Simulation summary

Q: What does DFT-PBEsol give for trigonal LaAl₂Si₂ (P3̄m1) (+2% biaxial strain parallel to (0001)) (remark: without LO-TO splitting)?
A: The highest zone-center phonon is 347 cm⁻¹.

Q: What does DFT-PBEsol give for monoclinic Hg₂MgSTe₂ (Cm) (remark: without LO-TO splitting)?
A: The highest zone-center phonon is 338 cm⁻¹.

Q: What does DFT (r2SCAN) give for rhombohedral CuSiBiS (R3m) (remark: without LO-TO splitting)?
A: The highest zone-center phonon is 520 cm⁻¹.

Task: estimate the PET-MAD-S 1.6+D3(BJ) (machine-learned potential) result for monoclinic CH₅NO₂ (Pc) (external pressure of 2 GPa) (remark: without LO-TO splitting).
Answer: highest zone-center phonon 3282 cm⁻¹

Task: estimate the DFT-PBEsol result for cubic SiC₂N₄ (Pn3̄m) (remark: without LO-TO splitting).
Answer: highest zone-center phonon 2422 cm⁻¹

Q: What does PET-MAD-S 1.6 (machine-learned potential) give for monoclinic ordered Na₀.₅Li₀.₅CdI₃ (Cm) (remark: without LO-TO splitting)?
A: The highest zone-center phonon is 195 cm⁻¹.

Q: What does DFT-PBEsol give for monoclinic ordered AuIn₀.₅Al₀.₅SSe (C2) (-2% biaxial strain parallel to (010)) (remark: without LO-TO splitting)?
A: The highest zone-center phonon is 455 cm⁻¹.

Task: estimate the DFT-PBEsol result for BaSrMgAs2 (Cmc21) (at 1.5 GPa) (remark: without LO-TO splitting).
Answer: highest zone-center phonon 282 cm⁻¹

Task: estimate the DFT-PBEsol result for tetragonal TaWGeSi₃ (P4mm) (+1.6% biaxial (100) strain at constant perpendicular cell length) (remark: without LO-TO splitting).
Answer: highest zone-center phonon 363 cm⁻¹

Q: What does hybrid DFT (HSE06) give for cubic MgZrPtAg (F4̄3m) (remark: without LO-TO splitting)?
A: The highest zone-center phonon is 254 cm⁻¹.

Task: estimate the PET-MAD-S 1.6 (machine-learned potential) result for MoTi3C4 (I4/mmm) (remark: without LO-TO splitting).
Answer: highest zone-center phonon 614 cm⁻¹

Q: What does DFT-PBEsol give for tetragonal CuHg₂InTe₄ (I4̄2m) (remark: without LO-TO splitting)?
A: The highest zone-center phonon is 169 cm⁻¹.

Task: estimate the MEAM (force field) result for FeSi-type PdAl ([110], [001] shear strain component = +0.75%) (remark: without LO-TO splitting).
Answer: highest zone-center phonon 312 cm⁻¹

Q: What does DFT (r2SCAN) give for cubic MnCu₄In (F4̄3m) (+1% [110] uniaxial strain) (remark: without LO-TO splitting)?
A: The highest zone-center phonon is 328 cm⁻¹.

Q: What does SOGGA give for tetragonal LaAgMgCd₄ (P4/mmm) (remark: without LO-TO splitting)?
A: The highest zone-center phonon is 200 cm⁻¹.

Task: estimate the DFT (r2SCAN) result for orthorhombic PbHfO₃ (lead hafnate) (Ima2) (remark: without LO-TO splitting).
Answer: highest zone-center phonon 786 cm⁻¹

Q: What does SevenNet-0 (machine-learned potential) give for tetragonal FeRu₃Al₄ (P4/mmm) (remark: without LO-TO splitting)?
A: The highest zone-center phonon is 363 cm⁻¹.

Q: What does SevenNet-l3i5+D3(BJ) (machine-learned potential) give for monoclinic ordered GeS₀.₅Se₁.₅ (Cm) (-2.4% biaxial strain parallel to (001)) (remark: doubtful: it relaxed to a cell whose proportions differ from the given one's by over 8%; without LO-TO splitting)?
A: The highest zone-center phonon is 397 cm⁻¹.

Q: What does vdW-DF2 give for TaP (I41md) (-1.2% uniaxial strain along [001]) (remark: without LO-TO splitting)?
A: The highest zone-center phonon is 385 cm⁻¹.
Measurements on unstrained TaP (I41md) find a highest zone-centre phonon of 411 cm⁻¹ (single crystal, Raman at room temperature).

Task: estimate the DFT (r2SCAN) result for tetragonal RbAgCaH₄ (I4mm) (at the lattice parameters of RbKCaH₄) (remark: without LO-TO splitting).
Answer: highest zone-center phonon 1463 cm⁻¹

Task: estimate the DFT (LDA) result for cubic Y₃InN (Pm3̄m) (remark: without LO-TO splitting).
Answer: highest zone-center phonon 432 cm⁻¹

Q: What does DFT (r2SCAN) give for monoclinic Cd₃In₃P₃Se₂S (Cm) (external pressure of 1.5 GPa) (remark: without LO-TO splitting)?
A: The highest zone-center phonon is 353 cm⁻¹.

Task: estimate the Tersoff (force field) result for trigonal ordered Si₀.₄₃₇₅Ge₀.₅₆₂₅ (P3m1) (+0.8% [0001] uniaxial strain) (remark: without LO-TO splitting).
Answer: highest zone-center phonon 501 cm⁻¹

Q: What does hybrid DFT (HSE06) give for orthorhombic ordered BeTe₀.₇₅Se₀.₂₅ (Amm2) (remark: without LO-TO splitting)?
A: The highest zone-center phonon is 535 cm⁻¹.

Task: estimate the DFT-PBEsol result for Ni4CuAgAl6 (C2/m) (on the lattice of Ti4CuAgAl6) (remark: without LO-TO splitting).
Answer: highest zone-center phonon 299 cm⁻¹

Task: estimate the hybrid DFT (HSE06) result for orthorhombic NiPdAg₄ (Pmmm) (remark: without LO-TO splitting).
Answer: highest zone-center phonon 188 cm⁻¹

Task: estimate the PET-OMat-S (machine-learned potential) result for tetragonal Ti₃Cu₂Zn (P4/mmm) (remark: without LO-TO splitting).
Answer: highest zone-center phonon 237 cm⁻¹

Q: What does DFT-PBEsol give for Ga4PAsSb2 (Pmm2) (remark: without LO-TO splitting)?
A: The highest zone-center phonon is 323 cm⁻¹.

Task: estimate the hybrid DFT (HSE06) result for hexagonal Zr₂Se (P6₃/mmc) (+0.5% biaxial strain parallel to (112̄0)) (remark: without LO-TO splitting).
Answer: highest zone-center phonon 247 cm⁻¹

Q: What does hybrid DFT (HSE06) give for rhombohedral TaW₄ (R3̄m) (+1% biaxial strain parallel to (112̄0)) (remark: without LO-TO splitting)?
A: The highest zone-center phonon is 207 cm⁻¹.

Task: estimate the DFT (r2SCAN) result for monoclinic AgSb₃O₆ (P2/m) (at the lattice parameters of AgBi₃O₆) (remark: without LO-TO splitting).
Answer: highest zone-center phonon 532 cm⁻¹

Q: What does DFT (r2SCAN) give for B1 quicklime (+3% [110] uniaxial strain) (remark: without LO-TO splitting)?
A: The highest zone-center phonon is 310 cm⁻¹.
Experimentally, unstrained CaO (Fm-3m) has a highest zone-centre phonon of 295 cm⁻¹ (infrared dielectric response).